{"compound": "MgCu2", "space_group": "Fd-3m", "method": "LAK", "density of states within about 0.2 eV of the Fermi energy [states/eV per atom]": 0.413}
{"compound": "wurtzite MgSe", "space_group": "P63mc", "system": "+2% biaxial strain in the (0001) plane", "method": "DFT-PBEsol", "electron effective mass m* [m_e]": 0.19}
{"compound": "Al1 As2 Ga2 Sb1", "space_group": "I-4m2", "method": "DFT-PBEsol", "enthalpy of formation [eV per atom]": -0.26}
{"compound": "wurtzite AgI", "method": "DFT-PBE", "V/N [Å³/atom]": 36.4, "experiment": "volume 34.03 Å³/atom (diffraction)"}
{"compound": "Ag1 Cu1 Ti2", "space_group": "P4/mmm", "method": "DFT-PBE", "V/N [Å³/atom]": 15.8}
{"compound": "rock-salt PbSe", "space_group": "Fm-3m", "system": "-2% uniaxial strain along [001]", "method": "DFT-PBEsol", "V/N [Å³/atom]": 27.9, "experiment": "unstrained PbSe (Fm-3m): volume 28.45 Å³/atom (120 K, diffraction)"}
{"compound": "Cu", "system": "-2.4% biaxial strain in the (001) plane", "method": "vdW-DF-cx", "ρλ perpendicular to the c-axis [10⁻¹⁶ Ω m²]": 6.545, "out-of-plane (c-axis) ρλ product [10⁻¹⁶ Ω m²]": 6.355, "strain energy E_s [meV atom⁻¹]": 5.957, "half-trace of the in-plane stress tensor (compression negative) [GPa]": -4.265}
{"compound": "tetragonal CaC2", "method": "DFT-PBEsol", "remark": "without LO-TO splitting", "highest optical phonon frequency at Γ [cm⁻¹]": 1862, "experiment": "highest zone-centre phonon 1864 cm⁻¹ (powder, Raman at room temperature)"}
{"compound": "full-Heusler ZrNi2In", "method": "DFT (LDA)", "density of states within about 0.2 eV of the Fermi energy [states/eV per atom]": 0.775, "mean Fermi speed [10⁵ m/s]": 3.444}
{"compound": "rutile SnO2", "system": "started as Pnnm", "method": "MS2", "energy relative to the rutile phase [meV atom⁻¹]": 0.000}
{"compound": "NbZrN2", "space_group": "P4/nmm", "method": "SevenNet-0 (machine-learned potential)", "V/N [Å³/atom]": 12.0}
{"compound": "sphalerite (ZnS)", "system": "+2% biaxial strain in the (001) plane", "method": "DFT-PBEsol", "V/N [Å³/atom]": 19.5, "experiment": "unstrained ZnS (F-43m): volume 19.09 Å³/atom (diffraction)"}